Q: What does HSE06+D3 give for δ-gallium(II) selenide?
A: The formation energy is -0.67 eV atom⁻¹.
In the lab, GaSe (phase not stated) shows a formation enthalpy of -35 kcal/mol (298 K, combustion calorimetry).

Q: What does r²SCAN give for MnMg3N (space group Pm-3m)?
A: The volumetric mass density is 2.96 g cm⁻³, the energy above the convex hull of competing phases is 284 meV/atom, the cohesive energy per atom is 2.81 eV atom⁻¹ and the N(EF) is 0.21 per eV per atom.

Task: estimate the HSE result for Be2SrN2 (space group I4/mcm).
Answer: magnetization M 0.00 μ_B/atom

Q: What does r²SCAN+rVV10 give for Be2Mn2CsAs3 (space group Pmma)?
A: The atomic volume is 20.9 Å^3/atom.

Task: estimate the r²SCAN+U result for perovskite MoCaO3.
Answer: volumetric mass density 5.10 g cm⁻³ and energy above the convex hull of competing phases 6 meV/atom
As measured, it has a density of 5.171 g/cm³ (perovskite type, X-ray cell volume).

Task: estimate the GGA-PBE result for cubic IrNiSr2O6.
Answer: formation energy -1.62 eV atom⁻¹

Q: What does GGA-PBE give for TlSm (space group Cmcm) (remark: 4f moments left out)?
A: The magnetization M is 0.00 μ_B/atom.

Q: What does r²SCAN+rVV10 give for CsAgHfTe3 (space group P21/m)?
A: The magnetization M is 0.00 μ_B/atom.

Task: estimate the r²SCAN result for Hf2Ni (space group I4/mcm).
Answer: atomic volume 17.7 Å^3/atom
Experimentally, it has a volume of 17.95 Å³/atom (diffraction).

Q: What does r²SCAN+rVV10 give for SmS2 (samarium disulfide) (space group P21/c) (remark: 4f levels left out)?
A: The calculated energy gap is 0.54 eV.

Task: estimate the r²SCAN result for SnMnLiS4 (space group P4122).
Answer: formation energy -0.88 eV atom⁻¹

Task: estimate the a learned potential, on a structure that the potential relaxed and DFT didn't result for ZrICl (space group P21/m).
Answer: mean atomic volume of the structure optimised with a machine-learned potential and not with DFT 26.42 Å^3/atom, MLIP formation energy (MLIP-relaxed structure, no DFT relaxation) -1.411 eV atom⁻¹ and MLP-predicted formation energy with respect to competing phases for a structure relaxed by the MLP only, without DFT 76 meV/atom

Q: What does GGA-PBEsol give for Al2Cu9Li5Si4 (space group P-4m2)?
A: The atomic volume is 11.9 Å^3/atom.

Task: estimate the r²SCAN+rVV10 result for PdNa2As2 (space group Cmcm).
Answer: atomic volume 22.3 Å^3/atom

Task: estimate the r²SCAN+U result for AlFeF6 (space group Imma).
Answer: volumetric mass density 2.62 g cm⁻³

Q: What does r²SCAN+U give for MoCrO4 (space group I41md)?
A: The atomic volume is 10.6 Å^3/atom.

Q: What does r²SCAN give for LiPbF3 (space group Pm-3m)?
A: The magnetization M is 0.00 μ_B/atom.

Q: What does HSE give for RbInSn2Te6 (space group P1)?
A: The calculated energy gap is 1.55 eV.

Task: estimate the the RPA on the volume (on PBEsol's orbitals) result for Cd3AsAt3 (space group Pmm2).
Answer: RPA equilibrium volume 37.45 Å^3/atom

Task: estimate the GGA-PBE result for TiMnCd2O6 (space group R3).
Answer: atomic volume 11.9 Å^3/atom

Task: estimate the r²SCAN+U result for MoPdF8 (space group Ima2).
Answer: volumetric mass density 3.83 g cm⁻³ and energy above the convex hull of competing phases 94 meV/atom

Q: What does r²SCAN give for Cu2HgS2 (space group C2)?
A: The calculated minimum direct band gap is 0.75 eV.

Q: What does r²SCAN give for Pd2Ir4Tc3Li3 (space group P-6m2)?
A: The formation energy is -0.27 eV atom⁻¹.

Task: estimate the r²SCAN+rVV10 result for PdZnF6 (space group P21/c).
Answer: magnetization M 0.00 μ_B/atom

Task: estimate the r²SCAN result for Sn4PdBa5 (space group P-1).
Answer: magnetization M 0.03 μ_B/atom

Q: What does r²SCAN give for LiNa4F5 (space group Immm)?
A: The calculated energy gap is 7.51 eV.

Task: estimate the r²SCAN result for OsCoW2B2 (space group Pmc21).
Answer: volumetric mass density 16.04 g cm⁻³, energy above the convex hull of competing phases 145 meV/atom, cohesive energy per atom 7.07 eV atom⁻¹ and N(EF) 0.38 per eV per atom

Q: What does HSEsol give for TlCsGe2Br6 (space group Fm-3m)?
A: The calculated minimum direct band gap is 0.69 eV, the calculated energy gap including spin-orbit interaction is 0.52 eV, the volumetric mass density is 4.96 g cm⁻³ and the energy above the convex hull of competing phases is 29 meV/atom.

Task: estimate the r²SCAN result for WBO3 (space group R-3c).
Answer: calculated energy gap 1.48 eV

Q: What does r²SCAN give for Rh3MgCaSi (space group R-3m)?
A: The formation energy is -0.66 eV atom⁻¹.

Task: estimate the HSE result for Li7N2F (space group R-3m).
Answer: magnetization M 0.00 μ_B/atom

Q: What does HSE give for VMgLiO4 (space group I-4)?
A: The calculated energy gap is 5.41 eV.
Experimentally, VMgLiO4 (Cmcm) has a band gap of 3.43 eV (powder, UV-Vis diffuse reflectance).